Simulation summary

Crystal; Symmetry; Theory; Result; experimental value
PdTeIBr; P-1, no. 2; r2SCAN+rVV10; mean atomic volume 29.0 Å³ per atom; -
KIF6; R-3, no. 148; r2SCAN+rVV10; "calculated density 3.91 g cm⁻³; formation energy ΔEcp relative to the most competing phases 20 meV per atom; E_coh per atom 3.03 eV/atom"; -
vysotskite (PdS); P42/m; r²SCAN; total magnetic moment per atom 0.00 μ_B/atom; -
TiHfH3; R3m, no. 160; r²SCAN; "formation energy ΔEcp relative to the most competing phases 31 meV per atom; density of states at the Fermi level 0.39 per eV per atom"; -
double perovskite NbScBa2O6; -; r²SCAN; total magnetic moment per atom 0.00 μ_B/atom; -
ScSiCl; P4/nmm, no. 129; r²SCAN; total magnetic moment per atom 0.00 μ_B/atom; -
TlK2Te6; Imm2, no. 44; r2SCAN+rVV10; "width of the spectral range with hyperbolic behavior 1.86 eV; CIELAB chroma 4; CIELAB lightness 81; a* value 0.00; colour coordinate b* 4; minimum principal-axis plasma energy ħω_p,min 0.58 eV"; -
ZnSr2TeO6; Fm-3m, no. 225; HSE06; "calculated minimum direct band gap 3.32 eV; calculated density 6.13 g cm⁻³; formation energy ΔEcp relative to the most competing phases 38 meV per atom"; ZnSr2TeO6 (C2/m): band gap 4.14 eV (powder, 298 K, diffuse reflectance)
In2CdPt3; P6/mmm, no. 191; r²SCAN; heat of formation -0.53 eV/atom; -
SnAlF5; Immm, no. 71; r2SCAN, of the electrons alone, at long wavelengths; "refr. index 1.580; birefringence 0.085"; -
Be2LiBS4; Pmn2_1, no. 31; r²SCAN; mean atomic volume 14.7 Å³ per atom; -
3R-InCuO2; -; vdW-DF-cx; "calculated density 6.36 g cm⁻³; formation energy ΔEcp relative to the most competing phases 20 meV per atom"; -
HfZrN; P3m1; anisotropic Eliashberg theory in PBEsol; Tc (aniso. Eliashberg) 5.9 K; -
CaIrO3-type Al2O3; Cmcm, no. 63; a calculation of effective masses (r2SCAN on HSE06's structure, without spin-orbit coupling); "minimum eigenvalue of the hole effective-mass tensor 0.48 m_0; hole effective mass in the heaviest direction 5.89 m_0; vertical energy spacing from the valence band edge to the next band below 0.82 eV; closest approach in energy of the next band to the lowest conduction band in the vicinity of the CBM 2.06 eV; smallest energy separation to the next band among states near the valence band maximum 0.66 eV"; -
MgCu2GeSe4; Pmn2_1, no. 31; r2SCAN+rVV10; heat of formation -0.56 eV/atom; -
Sn3SrS4; R3m, no. 160; r2SCAN+rVV10, averaged at 300 K; average hole effective mass 0.34 m_0; -